Simulation summary

DFT-HSE06 predicts that tetragonal Ag<sub>2</sub>BiO<sub>4</sub> in I4<sub>1</sub>/a, No. 88 has a calculated E<sub>g</sub> of 0.00 eV.

RPBE predicts that the (100) surface of monoclinic CoGe in C2/m (no spin) has a surface energy γ of 1.32 J m-2.

r²SCAN+U predicts that potassium permanganate (KMnO4) in Pnma has a ΔH<sub>f</sub> of -1.36 eV/atom. In experiments on it, the formation enthalpy is -1.446 eV/atom (298.15 K).

DFT-r2SCAN predicts that cubic perovskite SrVO<sub>3</sub> has an area-averaged γ of the equilibrium crystal shape (ECS) of 1.02 J m-2, a dominant facet family's share of the equilibrium crystal shape (ECS) area of 100 %, a flatness of the Wulff polyhedron of 1, a Wulff shape elongation of 1, a sphericity of the Wulff shape of 0.95 and a formation energy of a 5 nm nanoparticle of -2.946 eV/atom.

r²SCAN+rVV10 gives cubic Ca<sub>2</sub>Pt in Fd-3m, No. 227 a crystallographic density D<sub>x</sub> of 4.83 g/cm³, a cohesive energy (E<sub>coh</sub>) of 4.13 eV/atom and a DOS(E<sub>F</sub>) of 0.523 per eV per atom.

DFT-r2SCAN gives the (02-21) facet of rhombohedral Ba<sub>4</sub>Ag<sub>3</sub>Si<sub>20</sub> in R3c, No. 161 a surface energy γ of 0.90 J m-2.

DFT-HSE06 gives rhombohedral ErCuOS in R-3m, No. 166 (remark: 4f levels left out) a calculated E<sub>g</sub>^dir of 2.77 eV.

DFT-r2SCAN gives monoclinic Fe<sub>4</sub>CoAs<sub>4</sub> in Cm, No. 8 a crystallographic density D<sub>x</sub> of 7.31 g/cm³, a cohesive energy (E<sub>coh</sub>) of 3.96 eV/atom and a DOS(E<sub>F</sub>) of 0.37 per eV per atom.

r²SCAN+rVV10 gives the (11-20) facet of rhombohedral ordered SnSe<sub>0.5</sub>S<sub>0.5</sub> in R3m, No. 160 (remark: perhaps lowered by a distortion) a surface energy γ of 0.32 J m-2.

DFT-r2SCAN predicts that a neutral vacant O site in trigonal ThTi<sub>2</sub>O<sub>6</sub> (thorium titanate) in P-31m, No. 162 (O-rich) has a ΔE<sub>f</sub> of 5.89 eV.

the study of doping limits (r²SCAN, against HSE06's band edges) gives trigonal Pr<sub>4</sub>O<sub>5</sub>Te in P-3m1, No. 164 an E<sub>pin</sub>(p-type) − E<sub>VBM</sub> of -0.79 eV and a CBM energy minus n-type Fermi-level pinning energy of -0.37 eV.

DFT-r2SCAN predicts that trigonal yttrium oxyfluoride has a ΔH<sub>f</sub> of -4.21 eV/atom. When it is measured, the formation enthalpy is -4.266 eV/atom (powder, 298 K, oxide melt drop solution calorimetry).